Calculated properties

With rVV10, we obtain for Ge2 Sc2 Te5 (P-3m1, #164) (biaxial ε$_{∥}$ = -1.2%, (0001) plane) a volume of 29.3 Å^3/atom.

With r2SCAN, we obtain for BaCa2Ti3O9 (Cmmm) (at 1.5 GPa) a volume of 11.8 Å^3/atom.

Calculations on SnCSi6 (R3m) with GFN1-xTB (tight binding) yield a volume of 19.8 Å^3/atom.

Calculations on CaIn2Si2 (P4mm) with PBE+D4 yield a volume of 27.2 Å^3/atom.

Calculations on Co1 Ge1 Ni1 Si1 (P2$_{1}$, #4) (biaxial ε$_{∥}$ = -1.5%, (010) plane) with PBEsol yield a volume of 11.4 Å^3/atom.

Calculations on CuCl (copper(I) chloride) (I4$_{1}$/amd, #141) (uniaxial strain ∥ [100]: +1.6%) with PBE yield a volume of 23.5 Å^3/atom. Experiment gives unstrained CuCl (P63mc) a volume of 21.25 Å³/atom (diffraction).

Calculations on BP (boron phosphide) (P6$_{3}$/mmc, #194) with GFN1-xTB (tight binding) (remark: doubtful: it relaxed to a cell whose proportions differ from the given one's by over 8%) yield a volume of 10.7 Å^3/atom. Experiment gives BP (F-43m) a volume of 11.77 Å³/atom (diffraction).

Calculations on PbSnO$_{3}$ (lead metastannate) (Amm2, #38) with PBE yield a volume of 14.4 Å^3/atom. Measurements on PbSnO3 (Fd-3m) find a volume of 15.39 Å³/atom (diffraction).